First-principles data

BaGd2CuO5 (P4/mbm, No. 127) by DFT (PBE) -> volume per atom 14.1 Å3/atom [experimental value: BaGd2CuO5 (Pnma): volume = 14.16 Å³/atom (diffraction)]
MnAlSb2O6 (P-1, No. 2) by r2SCAN+rVV10 -> volume per atom 14.3 Å3/atom
MgRh2Tl (P4/mmm, No. 123) by r2SCAN meta-GGA -> volume per atom 16.2 Å3/atom
Mo(OH)3 (R3c, No. 161) by r2SCAN+U+rVV10 -> volume per atom 8.6 Å3/atom
Ti5AlSb2 (I4/mcm) by r2SCAN meta-GGA -> volume per atom 17.8 Å3/atom
CaB2C2 (I4/mcm) by HSE06 hybrid DFT -> volume per atom 10.6 Å3/atom
PbSnO2 (P4mm, No. 99) by r2SCAN+rVV10 -> volume per atom 18.3 Å3/atom
BaBePH (P3m1, No. 156) by r2SCAN meta-GGA -> volume per atom 17.4 Å3/atom
Cs3PdAuO4 (P1) by r2SCAN+rVV10 -> volume per atom 23.9 Å3/atom
KBiF6 (P312, No. 149) by PBE0 -> volume per atom 21.2 Å3/atom [experimental value: KBiF6 (P-4c2): volume = 17.33 Å³/atom (diffraction)]
CeOs3IrB4 (P2, No. 3) by DFT (PBE) -> volume per atom 12.9 Å3/atom
Mn2SiSe4 (Pnma) by r2SCAN+rVV10 -> volume per atom 22.5 Å3/atom
Ti6InBi (Pm-3) by DFT (PBE) -> volume per atom 18.5 Å3/atom
Mo3S3Br (R-3, No. 148) by r2SCAN meta-GGA -> volume per atom 19.9 Å3/atom [experimental value: volume = 19.46 Å³/atom (diffraction)]
VRuP (F-43m, No. 216) by r2SCAN meta-GGA -> volume per atom 14.7 Å3/atom
Cs6Cr5S8 (I4mm, No. 107) by r2SCAN meta-GGA -> volume per atom 30.3 Å3/atom
LuHf2TaO8 (P1, No. 1), spin-unpolarized by r2SCANh -> volume per atom 11.1 Å3/atom
Y2Te3 (P21/m) by r2SCAN+rVV10 -> volume per atom 34.6 Å3/atom
LuZrCo4B4 (P4/mmm) by r2SCAN meta-GGA -> volume per atom 10.6 Å3/atom
SrRh2Cu3 (P6/mmm, No. 191) by r2SCAN meta-GGA -> volume per atom 16.2 Å3/atom
K2Ba(O2)2 (C2/m, No. 12) by r2SCAN meta-GGA -> volume per atom 17.8 Å3/atom
Li4Ti3O8 (C2, No. 5) by r2SCAN meta-GGA -> volume per atom 9.4 Å3/atom
CrSO4 (C2/c, No. 15) by r2SCAN+rVV10 -> volume per atom 12.0 Å3/atom
jadeite (NaAlSi2O6) by DFT (PBE) -> volume per atom 10.4 Å3/atom [experimental value: volume = 10.03 Å³/atom (114 K, diffraction)]
Ra4Bi2O (I4/mmm, No. 139) by HSE06 hybrid DFT -> volume per atom 40.8 Å3/atom
Lu2Ni5Zn12 (R-3m) by r2SCAN meta-GGA -> volume per atom 14.1 Å3/atom
SbTeI (Pnma, No. 62) by optB86b-vdW -> volume per atom 37.7 Å3/atom [experimental value: SbTeI (C2/m): volume = 34.63 Å³/atom (diffraction)]
PbBe2TiO5 (R3m, No. 160) by r2SCAN meta-GGA -> volume per atom 10.5 Å3/atom
RhH3 (Immm), no spin by r2SCAN meta-GGA -> volume per atom 6.8 Å3/atom
Cs2CdI2Cl2 (I4/mmm) by HSEsol -> volume per atom 37.8 Å3/atom
CsSnSb (P6_3mc, No. 186) by HSEsol -> volume per atom 39.9 Å3/atom
BaLuInBr6 (P-31c) by DFT (PBE) -> volume per atom 39.8 Å3/atom